First-principles data

Within HSE06, BAl2N3 (Cmc21, No. 36) is found to have a calculated smallest valence-to-conduction band gap at the same k-point of 6.169 eV. 2H-WSe2 (+2.4% [11-20]/[1-100] shear strain) was studied in HSE06+D3, where its calculated smallest valence-to-conduction band gap at the same k-point equals 2.037 eV, its energy relative to the unstrained structure equals 3.135 meV per atom and its shearing stress (τ) equals 2.072 GPa. In the lab, WSe2 (P63/mmc) shows a smallest direct gap of 1.69 eV (as the energy of the A exciton, extrapolated to 0 K, by reflectance contrast spectroscopy, on a flake 20 nm thick). Within HSE06, BaMgHg2Al2 (P-3m1, No. 164) (remark: without LO-TO splitting) is found to have a maximum zone-center phonon frequency (no LO-TO splitting) of 241 1/cm. Within PBEsol, GaAl2PAs2 (I-4m2) (+3.6% biaxial strain in the (001) plane) is found to have a V/N of 23 Å³/atom. Within SOGGA, AlZrZnSn (Pmmm) is found to have a V/N of 18 Å³/atom. FeSi-type CoSi was studied in PBEsol, where its V/N equals 11 Å³/atom. Within r2SCAN+SOC, KRb3Sr4Bi3As (I4mm, No. 107) is found to have an electron effective mass of 0.19 m0. YAgCu (I4mm, No. 107) was studied in PET-OMAD-S (machine-learned potential), where its V/N equals 19 Å³/atom. CsCd4P2As (P4/mmm, No. 123) was studied in SG4, where its lowest ω_opt(Γ) (< 0 if imaginary) equals 36.66 1/cm. TaRh2Al3 (P4/mmm, No. 123) was studied in PET-MAD-S 1.6 (machine-learned potential), where its lowest ω_opt(Γ) (< 0 if imaginary) equals 106.0 1/cm. Within r2SCAN, InS (Pnnm, No. 58) (-0.8% (001) biaxial strain) is found to have a cell parameter a of 4.679 angstrom, a unit cell dimension b of 10.56 angstrom, a unit cell dimension c of 3.974 angstrom, a density ρ of 4.966 g/cc, a mean nearest-neighbour distance of 2.515 angstrom and a distance from sulfur to the closest atom in its first coordination shell of 2.515 angstrom. As measured, InS (Pnnm) has a = 4.443, b = 10.642, c = 3.94 Å (diffraction, on the paper's own axes). As measured, unstrained InS (Pnnm) has a density of 5.18 g/cm³. PbInFeF6 (P3m1) was studied in HSE06, where its density ρ equals 5.573 g/cc, its mean nearest-neighbour distance equals 2.044 angstrom, its cell parameter a equals 5.880 angstrom, its unit cell dimension c equals 4.894 angstrom and its mean Pb-site bond distance (CN = 12) equals 3.123 angstrom. Sc2TaNbO8 (C2, No. 5) was studied in r2SCAN (remark: doubtful), where its directionally averaged hole effective mass (harmonic mean) equals 2.275 m0. Within HSE06, In2Ga2AlP5 (Imm2, No. 44) is found to have a calculated electronic band gap of 2.0 eV. ScGa2Al2N5 (R3m, No. 160) (+0.5% (0001) biaxial strain) was studied in PBEsol (remark: without LO-TO splitting), where its maximum zone-center phonon frequency (no LO-TO splitting) equals 778 1/cm. Within MACE-MPA-0 (machine-learned potential), YNbO4 (Cmmm) is found to have a GH of 68.54 GPa, an isotropic Young's modulus in the Voigt–Reuss–Hill (VRH) scheme of 180.1 GPa, a Hill-averaged Poisson ratio of 0.313, a polycrystalline longitudinal sound velocity of 7.143 km s⁻¹, a shear sound speed (polycrystalline) of 3.724 km s⁻¹ and a θD^el of 517.6 K. In3Ga3Sb2As2P2 (Cm) was studied in PBEsol, where its bulk modulus B equals 58 GPa. HgZn2SeTe2 (Imm2, No. 44) (uniaxial [010] strain of +1%) was studied in LDA, where its calculated electronic band gap equals 0.0 eV. YMn2Sn2 (I4/mmm, No. 139) was studied in r2SCAN (remark: not the ground state), where its magnetic moment equals 1.6 μB per atom. Na5H4F (C2/m) was studied in r2SCANh, where its calculated smallest valence-to-conduction band gap at the same k-point equals 5.771 eV. LiTlGeF6 (P312, No. 149) was studied in PBEsol, where its electron effective mass equals 0.63 m0. BeCd3S4 (I-42m) was studied in PBEsol (remark: without LO-TO splitting), where its maximum zone-center phonon frequency (no LO-TO splitting) equals 505 1/cm. Li2ClBr (P-4m2, No. 115) (2 GPa) was studied in PBEsol, where its calculated electronic band gap equals 5.3 eV. SnGe3Si6 (R3m) (+2.4% biaxial strain in the (0001) plane) was studied in r2SCAN (remark: without LO-TO splitting), where its maximum zone-center phonon frequency (no LO-TO splitting) equals 475 1/cm.